CaZn11 (I41/amd): theory against experiment

Lattice constant c: calculated: r²SCAN 6.738 Å | experiment: 6.83 Å (quoted from Pearson's crystal database)
Lattice constant a: calculated: r²SCAN 10.5 Å | experiment: 10.699 Å (quoted from Pearson's crystal database)